Task: estimate the HSE03 result for ZnBaOSe [Pm] (+3% biaxial strain in the (001) plane).
Answer: calculated smallest direct gap 1.895 eV

Q: What does HSE06@PBE give for Be₂CdN₂ [P3̄m1] (on the lattice of MgBe2N2)?
A: The calculated smallest direct gap is 5.263 eV.

Q: What does GW (G0W0@LDA) give for cubic CsSnBr3 [Pm-3m]?
A: The calculated smallest direct gap is 1.050 eV.

Task: estimate the DFT-PBE result for TiZrSr₂O₆ [Amm2] (at 8 GPa).
Answer: calculated smallest direct gap 2.792 eV

Q: What does DFT-PBE give for a 2D sheet of ZnPbSe₂?
A: The calculated smallest direct gap is 1.366 eV.

Task: estimate the HSE06@PBE result for B2 CsBr.
Answer: calculated smallest direct gap 5.740 eV
When it is measured, the band gap is 7.3 eV.

Q: What does HSE06@PBE give for BaLiP [P6̄2m]?
A: The calculated smallest direct gap is 1.456 eV.

Task: estimate the hybrid DFT (HSE06) result for TiSr₂N₂F₂ [I4/mmm] (at 10 GPa).
Answer: calculated smallest direct gap 1.254 eV

Task: estimate the DFT (LDA) result for GeSc₂SeTe₃ [Imm2].
Answer: calculated smallest direct gap 0.257 eV

Task: estimate the GLLB-SC result for ZrO2 [P42/nmc].
Answer: calculated smallest direct gap 7.325 eV
Experiment gives ZrO2 (tetragonal, P42/nmc) a smallest direct gap of 5.87 eV (film, nanostructure, 5 nm layers in Al2O3 nanolaminate, Al2O3 absorption subtracted, optical transmission and reflection).

Task: estimate the DFT (r2SCAN) result for ordered Ge₁.₅Si₁.₅N₄ [Pm] (-1.6% biaxial strain in the (001) plane).
Answer: calculated smallest direct gap 4.016 eV

Task: estimate the HSE06@PBE result for LiNaClI [R3m] (at 2 GPa).
Answer: calculated smallest direct gap 4.243 eV

Task: estimate the DFT (LDA) result for α-cristobalite GeO2 [P41212].
Answer: calculated smallest direct gap 3.634 eV
Experiment gives GeO2 (rutile, P42/mnm) a band gap of 4.6 eV.

Q: What does DFT-PBE give for C₃Si₂ [R3m] (-3% biaxial strain in the (11-20) plane, other dimensions held) (remark: doubtful: the gap is so narrow that the bands may be crossed or inverted)?
A: The calculated smallest direct gap is 1.641 eV.

Task: estimate the PBE0@PBE result for MgK₂H₄ [I4/mmm] (+3.6% biaxial strain in the (001) plane, other dimensions held).
Answer: calculated smallest direct gap 5.607 eV

Task: estimate the DFT (r2SCAN) result for TiZrBa₂O₆ [P4/mmm] (at 4 GPa).
Answer: calculated smallest direct gap 2.479 eV

Q: What does revTPSS give for LaInO3 [P3m1]?
A: The calculated smallest direct gap is 1.707 eV.

Task: estimate the hybrid DFT (HSE06) result for β-Ge3N4 [P63/m].
Answer: calculated smallest direct gap 3.637 eV

Q: What does DFT-PBE give for InSc₅N₆ [P2/m] (+2.4% biaxial strain in the (001) plane)?
A: The calculated smallest direct gap is 0.467 eV.

Q: What does mBJ give for NaCl-type SnTe (at 0.5 GPa)?
A: The calculated smallest direct gap is 0.212 eV.
Experimentally, SnTe (rock-salt, Fm-3m) at ambient pressure has a band gap of 0.3 eV (0 K, direct).

Task: estimate the DFT-PBE result for Si9Ge3N16 [P1].
Answer: calculated smallest direct gap 3.795 eV

Task: estimate the optB88-vdW result for ordered Mg₀.₂Cd₀.₈O [P6₃mc] (remark: doubtful: the gap is so narrow that the bands may be crossed or inverted).
Answer: calculated smallest direct gap 0.030 eV

Task: estimate the PBE0 result for KO₄I [F4̄3m].
Answer: calculated smallest direct gap 4.515 eV

Task: estimate the DFT-PBE result for CoLiF₄ [P2₁/c].
Answer: calculated smallest direct gap 0.391 eV

Task: estimate the HSE06@PBE result for Ga₂RbCsBrCl₅ [Imm2].
Answer: calculated smallest direct gap 2.667 eV

Task: estimate the hybrid DFT (HSE06) result for Al3B5N8 [Pm].
Answer: calculated smallest direct gap 3.603 eV

Task: estimate the hybrid DFT (HSE06) result for a 2D sheet of Sn₃GeSSe₂Te.
Answer: calculated smallest direct gap 1.402 eV

Task: estimate the PBE0 result for ZnHgSeTe [P3m1].
Answer: calculated smallest direct gap 1.320 eV

Q: What does HSEsol give for Al₂Ga₂InScN₆ [Cm] (+1% biaxial strain in the (100) plane)?
A: The calculated smallest direct gap is 3.172 eV.

Q: What does DFT-PBEsol give for LiCl [P63mc] (-2.4% biaxial strain in the (0001) plane, other dimensions held)?
A: The calculated smallest direct gap is 6.077 eV.
In the lab, unstrained LiCl (Fm-3m) shows a band gap of 9.4 eV.

Q: What does DFT-PBEsol give for Sb₃AsSe₃ [R3m]?
A: The calculated smallest direct gap is 1.224 eV.

Q: What does WC give for β-Li₃AsO₄ (+1.5% biaxial strain in the (001) plane)?
A: The calculated smallest direct gap is 4.190 eV.